With DFT-LDA, we obtain for Ga2Al4P5Se (Cm) (close pair) a computed largest spacing between adjacent energy levels near the Fermi level of 1.148 eV and a computed energy gap between occupied and unoccupied states of 0.000 eV.

With HSE06 hybrid DFT, we obtain for germanium replacing gallium (GeGa) in RbGaH2 (Pnma) (1 in 16) a computed largest spacing between adjacent energy levels near the Fermi level of 1.673 eV and a computed energy gap between occupied and unoccupied states of 0.000 eV.

With HSE06 hybrid DFT, we obtain for a neutral iodine self-interstitial (I_i) in SrHOI (P6_3mc) (32-atom cell) a computed largest spacing between adjacent energy levels near the Fermi level of 3.257 eV, a computed energy gap between occupied and unoccupied states of 1.241 eV, a cell spin magnetic moment of 1 μ_B and a maximum atom-resolved spin moment of 0.367 μ_B.

Calculations on hafnium replacing bismuth (HfBi) in BiBO3 (bismuth orthoborate) (P2_1/c) (1 in 8) with HSE06 hybrid DFT yield a computed largest spacing between adjacent energy levels near the Fermi level of 2.256 eV, a computed energy gap between occupied and unoccupied states of 1.774 eV, a cell spin magnetic moment of 1 μ_B and a maximum atom-resolved spin moment of 0.206 μ_B.

With HSE06+D3(BJ), we obtain for bromine replacing selenium (BrSe) (site 2 of 3) in HfSnSSe3 (P1) (1 in 18) a computed largest spacing between adjacent energy levels near the Fermi level of 0.755 eV and a computed energy gap between occupied and unoccupied states of 0.000 eV.

Calculations on hafnium replacing magnesium (HfMg) in MgLa2GeO6 (R-3) (1 in 4) with SOGGA (remark: doubtful: the moment doesn't fit the electron count, so bands are partly filled on this k-mesh) yield a computed largest spacing between adjacent energy levels near the Fermi level of 3.949 eV and a computed energy gap between occupied and unoccupied states of 0.000 eV.

Calculations on CaZrF6 (calcium hexafluorozirconate) (Cmme) with WC yield a computed largest spacing between adjacent energy levels near the Fermi level of 6.315 eV and a computed energy gap between occupied and unoccupied states of 6.315 eV.

With HSE06 hybrid DFT, we obtain for Ba5In4S7Te4 (Imm2) a computed largest spacing between adjacent energy levels near the Fermi level of 2.081 eV and a computed energy gap between occupied and unoccupied states of 2.081 eV. Experimentally, Ba5In4S7Te4 (Imm2) has a band gap of 2.13 eV (optical absorption edge).